Calculated properties

| Formula | Symmetry | Case | Functional | Remark | Result | experiment |
|---|---|---|---|---|---|---|
| cadmium hafnate | R-3, no. 148 | 6 GPa | DFT (LDA) | - | volume 12.1 Å³ per atom | - |
| Pd3Fe7 | C2/m, no. 12 | without spin polarization | DFT-HSE06 | - | calculated band gap 0.00 eV | - |
| InP | Pm-3m | - | DFT-PBEsol | - | volume 19.5 Å³ per atom | InP (F-43m): volume = 25.03 Å³/atom (diffraction) |
| LaVSe4 | I41/a | - | optPBE-vdW | - | volume 27.9 Å³ per atom | - |
| Rh4PtNi | Pm | - | DFT-PBEsol | - | volume 13.4 Å³ per atom | - |
| Mn2GeSe4 | I-42m, no. 121 | -2.4% axial strain along [001] at fixed cross-section | DFT-HSE06 | - | net moment 0.00 μB per atom | - |
| VMn2Ge | P4/mmm, no. 123 | under biaxial strain of +2.4% in the (100) plane | DFT (LDA) | - | density of states within about 0.2 eV of the Fermi level 0.874 states/eV per atom; mean Fermi velocity 2.235 10⁵ m/s; spin polarisation near the Fermi level -57.45 %; largest spin moment on one atom 0.610 μB | - |
| InAlAs2 | P3m1, no. 156 | - | MACE-MPA-0 (machine-learned potential) | - | energy of formation -0.34 eV per atom | - |
| CaMn2Sn2 | I4/mmm | - | r2SCAN-L | not the ground state | net moment 1.06 μB per atom | - |
| Al8P5As3 | Amm2 | on the lattice of Al8P5Sb3 | DFT-r2SCAN | - | calculated band gap 1.91 eV | - |
| alpha-arsenic telluride | C2/m, no. 12 | shear strain of +3% between the [001] and [010] directions | r2SCAN+D3(BJ) | - | mean distance to the nearest neighbour 2.704 Å; shortest distance from Te to its first shell of neighbours 2.642 Å; longest distance from Te to its first shell of neighbours 3.351 Å | - |
| ReAu3Cu | C2/c | - | DFT-PBEsol | - | mean distance from the Re site to its 12 nearest neighbours 2.794 Å | - |